We ran PBE0 on coulsonite (FeV<sub>2</sub>O<sub>4</sub>) and found that its Fe spin moment is 3.37 μ_B and its V spin moment is 1.56 μ_B. In experiments on it, the ordered moment is 0.85 μB (spinel, for V).